Computed values

cubic ThB₆ (thorium boride) [Pm3̄m]; r2SCAN meta-GGA; slope of wavenumber versus pressure for the highest mode at the Brillouin zone centre: 9.12 cm⁻¹ per GPa; Gruneisen parameter of the highest-frequency Gamma-point phonon: 1.39; pressure slope dν/dP of the highest-wavenumber Raman band: 9.12 cm⁻¹ per GPa; min. mode Gruneisen parameter at Γ (wavenumbers over 50 cm⁻¹): 0.07; B (hydrostatic compression): 203 GPa; highest zone-centre vibrational wavenumber excluding the longitudinal-optical (LO) shift: 1325 cm⁻¹
orthorhombic BaLaIn₂ intermetallic [Cmmm]; DFT (PBEsol); logarithmic average phonon frequency ω_log: 7.5 meV; defect-free London length λ_L: 95 nm; intrinsic coherence length ξ_0: 250 nm; spread of SC gap Δ(k) over the FS: 40 %; λ_ep⟨(ħω)²⟩: 46 meV²
TaNb [Cmme]; linear response in PBEsol; electron-phonon coupling strength: 1.12 [lab value: TaNb (alloy, Im-3m): electron–phonon coupling constant = 0.78 (by McMillan's formula, from measured Tc and Debye temperature)]
PbMg(CO3)2 [R-3]; HSE06 hybrid DFT; theoretical bandgap energy: 5.8 eV
rhombohedral NdAl₃B₄O₁₂; r2SCAN meta-GGA; ΔH_f: -3.1 eV per atom
monoclinic LiLaTe₂ (lithium lanthanum telluride) [P2₁/c]; r2SCAN, of the electrons alone, at long wavelengths; Δn: 0.127; refr. index: 2.823
tetragonal Ti₂MoH₂ (titanium molybdenum hydride) [I4/mmm]; r2SCAN meta-GGA; magnetic moment per atom: 0.0 μB/atom
monoclinic ZnSr₂O₂I₂ [C2/m]; r2SCAN+rVV10; ρ_calc: 5.14 g cm⁻³; energy relative to competing phases: -6 meV per atom; cohesion energy: 4.24 eV per atom